Calculated properties

Q: What does BLYP give for BaCrV2O8 in P-3m1?
A: The density of electronic states g(E) within roughly 0.4 eV on either side of the Fermi level is 0.281 states/eV per atom, the degree of spin polarisation around EF is 99.97 % and the maximum spin magnetic moment on a single atom is 1.576 μB.

Task: estimate the BEEF-vdW result for Nb6FePd in Pm-3, #200.
Answer: V/N 17 Å³/atom

Task: estimate the rev-vdW-DF2 result for CrPTe3 in C2/m, #12 (+2% biaxial strain parallel to (001)).
Answer: V/N 27 Å³/atom

Q: What does DFT (PBEsol) give for Fe2Pt3Ni2 in Cm, #8 (-2% biaxial strain parallel to (010))?
A: The maximum first-shell bond length around iron is 2.735 angstrom and the strain perpendicular to the (010) plane is 1.890 %.

Q: What does DFT-LDA give for SrPbPCl in Pmm2, #25 (remark: doubtful)?
A: The harmonic mean of the directional hole effective masses is 1.277 m_0.

Q: What does DFT-LDA give for In2Pb in Fm-3m, #225?
A: The mean Fermi speed is 7.789 10⁵ m/s, the c11 is 39.73 GPa, the c12 is 41.44 GPa and the c44 is -0.01 GPa.

Q: What does DFT (PBEsol) give for Hf4TeS in Amm2, #38?
A: The V/N is 21 Å³/atom.

Q: What does r2SCAN meta-GGA give for LaFeCN in P4/nmm, #129 (P = 15 GPa)?
A: The density of electronic states g(E) within roughly 0.2 eV on either side of the Fermi level is 0.362 states/eV per atom.

Q: What does DFT (PBEsol) give for Pb2HgZn2Te5 in R3m, #160?
A: The formation energy is -0.2 eV per atom.

Q: What does DFT-LDA give for W2Co2Ni3 in Cmmm, #65 (spin-parallel state)?
A: The density of electronic states g(E) within roughly 0.4 eV on either side of the Fermi level is 1.159 states/eV per atom, the degree of spin polarisation around EF is -14.61 % and the maximum spin magnetic moment on a single atom is 1.161 μB.

Task: estimate the DFT (PBEsol) result for MgCd2Hg2Te5 in Imm2, #44 (remark: doubtful: the gap is so narrow that the bands may be inverted).
Answer: harmonic mean of the directional hole effective masses 0.084 m_0

Q: What does HSE06+D3 give for C2H3As in Cmc21?
A: The calculated Eg^dir is 4.075 eV.

Q: What does r2SCAN+D3(BJ) give for CaAu2GeS2Se2 in C2, #5 ((100) biaxial strain, ε∥ = +2.4%, ε⊥ = 0)?
A: The average electron effective mass is 0.34 m_0.

Task: estimate the PET-OMat-S (machine-learned potential) result for Ti2Co4GaAl in P4/mmm (P4/mmm order with 100% unlike pairs).
Answer: V/N 12 Å³/atom

Task: estimate the DFT (PBEsol) result for Fr2AsOF5 in I4mm (at 4.5 GPa).
Answer: average electron effective mass 0.75 m_0

Task: estimate the DFT (PBEsol) result for Ga2B4As3Sb3 in P3m1, #156.
Answer: c33 218.1 GPa, c44 57.65 GPa, isotropic Poisson ratio (VRH) 0.211, Vickers hardness (empirical model) 10.12 GPa, vL (polycrystal) 5.657 km s⁻¹ and polycrystalline shear wave velocity 3.425 km s⁻¹

Task: estimate the DFT-LDA result for YGaAl2N4 in C2/m, #12 (remark: doubtful: it includes the strain energy of another functional's geometry).
Answer: formation energy -1.3 eV per atom

Q: What does PET-OMAD-S+D3(BJ) (machine-learned potential) give for BeO in P4_2/mnm, #136 (remark: without LO-TO splitting)?
A: The maximum zone-center phonon frequency (no LO-TO splitting) is 975 1/cm.
In the lab, BeO (bromellite, P63mc) shows a highest zone-centre phonon of 1097 cm⁻¹ (Raman).

Q: What does r2SCAN meta-GGA give for Cd2Ge3O8 in C2/m (-2.4% uniaxial strain along [100])?
A: The maximum first-shell bond length around oxygen is 2.010 angstrom and the average lateral strain is 0.716 %.

Task: estimate the MACE-MPA-0 (machine-learned potential) result for Ba6Bi3N2 in I4/mmm, #139 (remark: without LO-TO splitting).
Answer: maximum zone-center phonon frequency (no LO-TO splitting) 310 1/cm

Q: What does DFT (PBEsol) give for KH2PO3Se in Cm, #8 (+3.6% shear, axes [100] and [010])?
A: The ΔE vs. the undeformed cell is 1.399 meV atom⁻¹ and the tangential stress is 0.843 GPa.

Q: What does SCAN give for ZrSi2 in P6_422, #181 (remark: doubtful: it includes the strain energy of another functional's geometry)?
A: The formation energy is -0.5 eV per atom.
In the lab, ZrSi2 (Cmcm) shows a formation enthalpy of -162 kJ/mol.

Q: What does SevenNet-l3i5 (machine-learned potential) give for antiperovskite Mn4N in Pm-3m, #221?
A: The V/N is 10 Å³/atom.
As measured, it has a volume of 11.57 Å³/atom (diffraction).

Task: estimate the HSE06 hybrid DFT result for ScPdNS in P4/mmm, #123 (remark: doubtful: it includes the strain energy of another functional's geometry).
Answer: formation energy -0.8 eV per atom

Task: estimate the EAM (force field) result for Ta5W2 in C2/m.
Answer: V/N 17 Å³/atom

Q: What does r2SCAN meta-GGA give for Pt4NiCu5 in P4/mmm, #123 (in the Pt4AuCu5 lattice)?
A: The magnetic moment is 0.1 μB/atom.

Task: estimate the HSEsol result for MoMn2Al5 in I4/mmm, #139 (uniaxial strain ε = -4.5% along [100]).
Answer: magnetic moment 0.8 μB/atom

Task: estimate the r2SCAN meta-GGA result for Au5Mn2Sb in I4/mmm.
Answer: V/N 18 Å³/atom

Task: estimate the mTASK result for LuCo2Ni in P4/mmm, #123.
Answer: density of electronic states g(E) within roughly 0.2 eV on either side of the Fermi level 0.564 states/eV per atom, mean Fermi speed 3.414 10⁵ m/s, degree of spin polarisation around EF -83.45 % and maximum spin magnetic moment on a single atom 1.663 μB

Task: estimate the OFR2 result for GaSiP in R3m, #160.
Answer: harmonic mean of the directional hole effective masses 0.273 m_0

Task: estimate the r2SCAN meta-GGA result for Cd2Zn3Te5 in I-4m2, #119.
Answer: calculated band gap 1.4 eV
In the lab, Cd0.4Zn0.6Te (alloy, zincblende, F-43m) shows an optical gap of 1.7 eV (film, direct, thermally evaporated, annealed at 400 C in Ar, UV-VIS-NIR spectroscopy).

Q: What does CHGNet 0.3.0 (machine-learned potential) give for ScVO3 in Pnma (+0.5% uniaxial strain along [010])?
A: The V/N is 11 Å³/atom.